Computed values

Ga5Al2Sb7 (I-4m2), +1.2% uniaxial strain along [001] | DFT (r2SCAN) | hole eff. mass (directional harmonic avg.) 0.100 m0 | strain-induced change in total energy 0.771 meV per atom | uniaxial stress (+ tensile, − compressive) 0.768 GPa
CsB3S5 (P1) | r2SCAN50 | calculated energy gap 6.15 eV
MnCo2Tl3 (P4/mmm) | AM05 | net magnetic moment μ 0.78 μB per atom
CaFeSi2O6 (C2/c), spins alternating (001) planes | DFT-PBEsol | net magnetic moment μ 0.00 μB per atom
Mn5Pb2Al (I4/mmm) | DFT (r2SCAN) (remark: doubtful) | Hill-averaged shear modulus GH 22.55 GPa | polycrystalline Young's modulus (Hill) 60.31 GPa | elastic stiffness coefficient c11 127.4 GPa | elastic stiffness coefficient c12 23.07 GPa | elastic stiffness coefficient c13 47.73 GPa | elastic stiffness coefficient c33 72.34 GPa
AgCuIn2S4 (I-42m), +2.25% shear, axes [001] and [110] | DFT-PBEsol | R at 589 nm 25.07 % | index of refraction at 589 nm 2.758 | optical extinction coefficient at a wavelength of 589 nm 0.776 | index of refraction at 193 nm 2.023 | optical extinction coefficient at a wavelength of 193 nm 1.885
NpTe (Fm-3m) | PBEsol+SOC | density of states N(E) averaged over approximately EF ± 0.2 eV 3.464 states/eV per atom | max. atomic spin moment ms 3.534 Bohr magnetons | largest single-atom μ_orb (magnitude) 3.389 Bohr magnetons
KTlBa2Br6 (R3) | DFT (r2SCAN) (remark: doubtful: two programs disagree under PBEsol) | hole eff. mass (directional harmonic avg.) 8.020 m0
SrAg2Pd (Cmcm) | MS-B86bl | calculated energy gap 0.00 eV
Ta2Nb3Hg (Cmmm) | MACE-MPA-0 (machine-learned potential) (remark: without LO-TO splitting) | highest Γ-point phonon frequency 179 1/cm
SiC (P3m1), uniaxial strain ε = +2% along [1-100] | DFT (LDA) | hole eff. mass (directional harmonic avg.) 0.653 m0 | strain-induced change in total energy 5.948 meV per atom | uniaxial stress (+ tensile, − compressive) 9.362 GPa; vs expt.: unstrained SiC (α, P63mc): hole mass = 1 m_e (weighted average)
CBr2Se4 (Pna21), uniaxial strain ε = -1.5% along [010] | r2SCAN+D3(BJ) (remark: doubtful: it relaxed to a cell whose proportions differ from the given one's by over 8%) | cell volume per atom 26.7 Å³/atom; vs expt.: unstrained CBr2Se4 (Pna21): volume = 26.82 Å³/atom (diffraction)
Cs4Mg2SnSi (Amm2) | PBEsol+D3(BJ) | cell volume per atom 40.0 Å³/atom
W2Ru7Co (P3m1) | OFR2 | net magnetic moment μ 0.07 μB per atom
NbMn2Te6 (C2/m), biaxial ε∥ = -1.6%, (010) plane | PBEsol+DMFT | maximum dynamically screened moment of a d shell in the paramagnetic state 2.678 Bohr magnetons | maximum short-time (τ = 0) d-shell moment 3.044 Bohr magnetons
HfPdMnGa (F-43m) | DFT-PBEsol | lowest ω_opt(Γ) (< 0 if imaginary) 164.4 1/cm
RhNi2Cu2Al5 (P4mm), biaxial ε∥ = -1%, (001) plane | hybrid DFT (HSE06) | density of states N(E) averaged over approximately EF ± 0.2 eV 0.216 states/eV per atom
Ag (Fm-3m) | WC | density of states N(E) averaged over approximately EF ± 0.2 eV 0.270 states/eV per atom | avg. Fermi velocity vF 14.02 10⁵ m/s
Cd2Be4Se3Te3 (P3m1) | M06-SX | calculated energy gap 1.45 eV
BaYAgTe3 (Cmcm) | BLYP | ΔHf -1.37 eV/atom
Sc2CoCGe (C2/m) | hybrid DFT (HSE06) | cell volume per atom 14.1 Å³/atom
BaAg2HfTeS2Se (P1) | DFT-PBEsol (remark: doubtful) | hole eff. mass (directional harmonic avg.) 0.659 m0
Mo7RhNi2 (P3m1) | hybrid DFT (HSE06) | ΔHf 0.34 eV/atom
NbW (P4/mmm) | PBEsol+DMFT | maximum dynamically screened moment of a d shell in the paramagnetic state 0.082 Bohr magnetons | maximum short-time (τ = 0) d-shell moment 1.720 Bohr magnetons | mass enhancement factor 1.049
KInP2S7 (C2) | DFT-PBEsol | cell volume per atom 24.8 Å³/atom; vs expt.: volume = 24.74 Å³/atom (diffraction)
chalcopyrite CdSnP2 (I-42d), -3% biaxial strain in the (001) plane | hybrid DFT (HSE06) | calculated lowest direct band-gap energy E_dir 1.289 eV | strain-induced change in total energy 13.76 meV per atom | half-trace of the in-plane stress tensor (compression negative) -2.876 GPa; vs expt.: unstrained CdSnP2 (I-42d): band gap = 1.2 eV
Fe2Pd3Pt2Ni (Pmm2) | PBEsol+DMFT | maximum dynamically screened moment of a d shell in the paramagnetic state 2.732 Bohr magnetons | maximum short-time (τ = 0) d-shell moment 2.892 Bohr magnetons
La2PbSnO6 (R3) | SevenNet-0 (machine-learned potential) | bulk elastic modulus 84 GPa
LiCdBi (Cmcm) | r2SCAN+rVV10 | ρ 7.606 g/cm^3 | mean nearest-neighbor separation 2.946 Å | lattice parameter a 3.149 Å | cell parameter along the b axis 19.36 Å | lattice constant c 4.702 Å | average distance from the Cd site to its 10 nearest neighbors 2.993 Å
Sc2FeGa4Sn2 (I4/mmm) | DFT-PBEsol | elastic stiffness coefficient c33 171.8 GPa | elastic stiffness coefficient c44 9.79 GPa | Poisson's ratio νH in the Hill approximation 0.354
Cr3Al (Pm-3n) | DFT (r2SCAN) | bulk elastic modulus 229 GPa
Sc2Pd4ZnIn (R-3m), biaxial ε∥ = +1.5%, (11-20) plane | DFT (r2SCAN) | cell volume per atom 16.9 Å³/atom